First-principles data

CaHfS3 (calcium hafnium sulfide) in P3m1 was studied in PET-MAD-S 1.6 (machine-learned potential) (remark: doubtful: it relaxed to a cell whose proportions differ from the given one's by over 8%; without LO-TO splitting), where its highest-frequency Γ mode without LO–TO splitting equals 350 1/cm.

Within HSE06@PBE, SnGeSi2O8 in Cmm2 is found to have a calculated band gap of 4.38 eV.

Cs2PbGeBr6 in P4/mmm (on the lattice of Cs2PbGeI6) was studied in DFT-PBE, where its avg. NN distance rNN equals 3.232 Å and its mean Br-site bond distance (CN = 2) equals 3.114 Å.

Within WC, cuprite Cu2O is found to have a hole eff. mass (directional harmonic avg.) of 0.356 mₑ, a GH of 2.08 GPa, a Hill Young's modulus EH of 6.21 GPa, a stiffness matrix element C11 of 136.3 GPa and a stiffness matrix element C12 of 128.7 GPa. Experiment gives it a hole mass of 0.58 m_e (cyclotron resonance), a shear modulus of 10.35 GPa (Cu2O type, Hill average from single-crystal elastic constants, ultrasonic pulse), a Young's modulus of 30.12 GPa (cuprite), a C11 of 121 GPa (cuprite, simple cubic, quoted earlier experiment) and a C12 of 100.3 GPa (pulse-echo).

Within MACE-MPA-0 (machine-learned potential), Li2MgPb in P63/mmc is found to have an average volume per atom of 22.7 A^3/atom. Experiment gives Li2MgPb (Fm-3m) a volume of 19.49 Å³/atom (diffraction).

Within DFT-PBE, NiAu2O4 (nickel gold oxide) in I41/a (-1% biaxial strain in the (001) plane) is found to have an average volume per atom of 12.1 A^3/atom.

KLaAl2As2 in Pm was studied in DFT-PBE, where its volumetric mass density equals 3.295 g cm⁻³, its avg. NN distance rNN equals 2.777 Å, its a-axis lattice constant equals 5.662 Å, its unit-cell edge length b equals 4.094 Å, its unit-cell edge length c equals 8.513 Å and its lattice parameter β (conventional cell) equals 102.9 deg.

Within PW91, LaLuB6C6 in R3m (remark: doubtful: it includes the strain energy of another functional's geometry) is found to have a formation energy from the elements of -0.09 eV per atom.

SbFeO3 in R3c (spins ferromagnetic) was studied in DFT (LDA), where its net magnetic moment μ equals 0.46 μ_B/atom.

Within DFT-PBE, Cr4PtC2P in Ibam is found to have a formation energy from the elements of 0.16 eV per atom.

CuO (copper oxide) in P42/mmc was studied in optB88-vdW, where its average volume per atom equals 11.1 A^3/atom. Measurements on CuO (C2/c) find a volume of 9.85 Å³/atom (diffraction).

AgY2Ge2 (silver yttrium germanide) in P4/mbm was studied in DFT-PBE, where its near-Fermi-level density of states (DOS, window half-width ≈ 0.2 eV) equals 0.510 states/eV per atom.